Calculated properties

Cd2SbCl (P3m1); PBEsol (remark: without LO-TO splitting); highest optical phonon frequency at Γ 203 cm^-1
MoS₃TeW (P3m1, #156), +2.25% shear deformation between [11̄00] and [0001]; GW (G0W0 from PBE); calculated minimum direct band gap 1.645 eV
MoSi2-type AlAu₂; PET-OMAD-S (machine-learned potential); atomic volume 16.1 Å3/atom
NiPd (P4mm); MACE-MPA-0 (machine-learned potential); transverse sound velocity vt of the polycrystalline aggregate 2.581 km/s; θD from the mean sound velocity 364.0 K
L12 AgCu₃ (Pm3̄m, #221); EAM (force field); bulk elastic modulus 146 GPa
CaNb₂O₆Sr (P4/mmm, #123); revPBE (remark: doubtful: it includes the strain energy of another functional's geometry); heat of formation -2.83 eV/atom
GePt₄Si (Pmmn, #59); PBE; density of states within about 0.4 eV of the Fermi energy 0.411 states/eV per atom
Si5C4Ge (I-4), +0.5% biaxial strain in the (001) plane; HSE06@PBE; calculated minimum direct band gap 1.869 eV
Ba₂FeNbO₆ (P4/mmm, #123), +1.5% equibiaxial strain in (001); MACE-MPA-0 (machine-learned potential); atomic volume 14.2 Å3/atom
AlInN₃Sc (Cm, #8), (001) in-plane biaxial strain of -3.6%, no out-of-plane cell relaxation; PET-MAD-S 1.6+D3(BJ) (machine-learned potential); strain energy per atom 50.09 meV atom⁻¹; direction-averaged in-plane stress σip (positive for tension) -23.18 GPa
Ga₅In₃S₂Se₆ (P3m1, #156), +1% equibiaxial strain in (0001); r2SCAN+D3(BJ); atomic volume 25.9 Å3/atom
MoS₂Se₂W (P3̄m1, #164), uniaxially strained by +0.5% along [11̄00]; PBE+D3(BJ) (remark: doubtful: the gap is so narrow that the bands may be inverted); conduction-band effective mass 0.65 mₑ
AuBr (P42/ncm), -2% uniaxial strain along [100]; PBE+D3; calculated minimum direct band gap 1.498 eV
KLaSn2O6 (P4/mmm), +1% uniaxial strain along [001]; PBEsol; unit cell dimension a 4.040 Å; c 8.267 Å; crystallographic density Dx 6.294 g/cc; avg. NN distance rNN 2.193 Å; minimum first-shell coordination distance d_min of Sn 2.032 Å; largest Sn–ligand distance in the first coordination shell 2.101 Å
ZrTaN2 (P-6m2); PET-MAD-S 1.6 (machine-learned potential); bulk elastic modulus 235 GPa
Ag₂Li (Fd3̄m, #227), (001) in-plane biaxial strain of +2%, no out-of-plane cell relaxation; PBE; density of states within about 0.2 eV of the Fermi energy 0.330 states/eV per atom; strain energy per atom 5.084 meV atom⁻¹; direction-averaged in-plane stress σip (positive for tension) 2.089 GPa
AuPdSn₈ (C222, #21); PBEsol (remark: doubtful: the k-mesh, or the interpolation on it, may be too coarse); unit cell dimension a 6.463 Å; cell parameter along the b axis 11.51 Å; c 6.499 Å
wurtzite ZnTe (P63mc); PBE; lowest zone-centre optic mode frequency (negative when imaginary) 42.56 cm^-1
C15 HfZn₂; rev-vdW-DF2; atomic volume 16.1 Å3/atom; vs experimental value: volume 16.34 Å³/atom (diffraction)
Li₃O₅RuV (P1̄, #2); PBE+U; atomic volume 9.2 Å3/atom
wurtzite AsGa; GFN1-xTB (tight binding); atomic volume 24.1 Å3/atom; vs experimental value: AsGa (F-43m): volume 22.59 Å³/atom (diffraction)
Nb₂Se₃Te (P3m1, #156), P3m1 ordering, 20% unlike pairs; PBE+D3(BJ); unit cell dimension a 3.465 Å; c 12.42 Å; crystallographic density Dx 7.079 g/cc; avg. NN distance rNN 2.621 Å
BrCsI₂Sn (Imma, #74), ordered, space group Imma; SevenNet-0+D3(BJ) (machine-learned potential); atomic volume 44.2 Å3/atom
AlCdInO₄ (R3m, #160), uniaxially strained by +1% along [0001]; PBE; unit cell dimension a 3.349 Å; c 27.54 Å; crystallographic density Dx 5.924 g/cc; avg. NN distance rNN 2.024 Å; minimum first-shell coordination distance d_min of Al 1.867 Å; largest Al–ligand distance in the first coordination shell 1.934 Å